Formula, Space group, Case, Theory, Remark, ω_max(Γ) [cm^-1], observed
Al4CoIr2, "R-3m, no. 166", -, HSE06, without LO-TO splitting, 374, -
ZnTe, "P6422, no. 181", "(11-20) biaxial strain, ε = +2.4%", PBEsol, without LO-TO splitting, 187, "unstrained ZnTe (zinc blende, F-43m): highest zone-centre phonon = 177 cm⁻¹ (single crystal, 300 K, off-resonance Raman)"
awaruite (FeNi3), -, "ε_[110] = -3%, uniaxial", EAM (force field), without LO-TO splitting, 330, -
BiNa4K2As, "Pmm2, no. 25", -, HSE06, without LO-TO splitting, 205, -